First-principles data

formula & symmetry & measured & theory & remark & enthalpy of formation [eV/atom] \\
\hline
Mn5B2Ga & I4/mcm & - & SevenNet-0 (machine-learned potential) & - & -0.3 \\
yttrium oxide fluoride (YOF) & P6_3/mmc, #194 & YOF (R-3m): formation enthalpy -1235 kJ/mol (powder, 298 K, oxide melt drop solution calorimetry) & HSE06 & - & -3.9 \\
HfV3CN3 & P4/mmm, #123 & - & PBEsol & - & -1.0 \\
Co2Cu13 & C2/m, #12 & - & PET-OMat-S (machine-learned potential) & - & 0.1 \\
Ge7Si2C3 & P3m1, #156 & - & PET-OMAD-S (machine-learned potential) & - & 0.4 \\
PdHBr6 & C2/m, #12 & - & PET-MAD-S 1.6 (machine-learned potential) & doubtful: it includes the strain energy of another functional's geometry & -0.3 \\
ordered Hf0.25Zr0.25Ti0.5O2 & Pm, #6 & - & MS2 & doubtful: it includes the strain energy of another functional's geometry & -3.4 \\
In3KSb2Te2 & P-4m2, #115 & - & PBEsol & - & -0.3 \\
RhSrO6I & P312, #149 & - & PBEsol & doubtful: two programs disagree under PBEsol & -1.2 \\
hexagonal SnTi3 & - & - & LAK & doubtful: it includes the strain energy of another functional's geometry & -0.2 \\
TaMnPd6 & P4/mmm & - & r2SCAN & - & -0.5 \\
BaSrTi2O6 & Fm-3m & - & r2SCAN & - & -3.5 \\